Calculated properties

## BaCuInS₃ (Cmcm)
PBEsol results
enthalpy of formation: -1.04 eV/atom

## AuPb (P2₁/m)
HSE06 results
remark: doubtful: it includes the strain energy of another functional's geometry
enthalpy of formation: -0.07 eV/atom

## BBe₂F₂KO₃ (R32), initialized in the C2 phase
SevenNet-l3i5+D3(BJ) (machine-learned potential) results
enthalpy of formation: -2.88 eV/atom

## MnIrCoAl (P4222)
GAM results
remark: doubtful: it includes the strain energy of another functional's geometry
enthalpy of formation: -0.42 eV/atom

## AgLaO₃ (Pm3̄m)
SevenNet-l3i5 (machine-learned potential) results
enthalpy of formation: -1.47 eV/atom

## Cu₃NaSe₂ (R3̄m)
HSE06 results
remark: doubtful: it includes the strain energy of another functional's geometry
enthalpy of formation: -0.45 eV/atom

## Rb3AgH4 (Imm2)
LDA results
remark: doubtful: it includes the strain energy of another functional's geometry
enthalpy of formation: -0.21 eV/atom

## Au₂Ba₂HfS₅ (C2/m)
r2SCAN results
enthalpy of formation: -1.49 eV/atom

## La₄PSe₃ (I4/mmm)
PET-MAD-S 1.6 (machine-learned potential) results
enthalpy of formation: -2.19 eV/atom

## BaCaO₆RuSr (F4̄3m)
HSE06 results
remark: not the ground state
enthalpy of formation: -2.12 eV/atom

## Cd₅GaMn₂ (Pbam)
BLYP results
remark: doubtful: it includes the strain energy of another functional's geometry
enthalpy of formation: 0.18 eV/atom

## Ge₅N₈Sn (F4̄3m)
r2SCAN results
enthalpy of formation: 0.00 eV/atom

## SSiU (P4/nmm)
HSE06 results
enthalpy of formation: -1.38 eV/atom

## Au₂CdSiTe₄ (I4̄2m)
r2SCAN results
enthalpy of formation: -0.15 eV/atom

## NbPtTaTe₆ (Cm)
PET-OMAD-S (machine-learned potential) results
remark: doubtful: it includes the strain energy of another functional's geometry
enthalpy of formation: -0.35 eV/atom

## Al₅Pt₂Ti (P2/m)
PBEsol results
enthalpy of formation: -0.54 eV/atom

## Ba4SbO6 (R-3c)
MS-PBEl results
remark: doubtful: it includes the strain energy of another functional's geometry
enthalpy of formation: -2.24 eV/atom

## CuInMg₅ (P4/mmm)
LDA results
remark: doubtful: it includes the strain energy of another functional's geometry
enthalpy of formation: -0.08 eV/atom

## AuO₂Rh (P6₃/mmc)
PBEsol results
enthalpy of formation: -0.46 eV/atom

## AgCl₆Cs₂Sc (Fm3̄m)
PET-MAD-S 1.6 (machine-learned potential) results
enthalpy of formation: -2.12 eV/atom

## Bi₂Ge₂Te₅ (P1), P1 atomic arrangement with 44% mixed pairs
PET-OMat-S (machine-learned potential) results
enthalpy of formation: -0.12 eV/atom
experiment: Bi2Ge2Te5 (P-3m1): formation enthalpy -210 kJ/mol (powder, 298 K, EMF of concentration cells)

## CdMg₄S₈Zn₃ (C2)
TM results
remark: doubtful: it includes the strain energy of another functional's geometry
enthalpy of formation: -1.09 eV/atom

## Be₄Te₅Zn (R3̄m)
PBEsol results
enthalpy of formation: 0.05 eV/atom

## AlAs₂GaPd₁₀ (I4/mmm)
BEEF-vdW results
enthalpy of formation: -0.50 eV/atom